Calculated properties

According to r2SCAN+rVV10, Sc2Se2IBr in Pmm2 has a volume of 29 Å³ per atom.
According to r²SCAN, HfW4C5 in P6_3/mmc has a volume of 11 Å³ per atom.
At the r2SCAN+D4 level, ZrCl4 in P2/c shows a volume of 28 Å³ per atom. In the lab, it shows a volume of 27.82 Å³/atom (diffraction).
According to r2SCAN+rVV10, CdAs in P4_2/mnm has a volume of 26 Å³ per atom.
At the r2SCAN+rVV10 level, Fe4O6·3H2O in P1 shows a volume of 8 Å³ per atom.
At the r2SCAN+rVV10 level, BaCa2As2 in P-3m1 shows a volume of 32 Å³ per atom.
At the r2SCAN+U level, NiSnF4 in Fdd2 shows a volume of 14 Å³ per atom.
According to HSEsol, NbS4 in I4/mcm has a volume of 22 Å³ per atom.
At the r2SCAN+U level, SrNiSi2O6 in I4/m shows a volume of 13 Å³ per atom.
According to r²SCAN, LiBaCuS2 in I-4m2 has a volume of 19 Å³ per atom.
At the r²SCAN level, Sr2TcO4 in I4/mmm shows a volume of 14 Å³ per atom.
At the r²SCAN level, Cs5BiO5 in P1 (no spin) shows a volume of 26 Å³ per atom.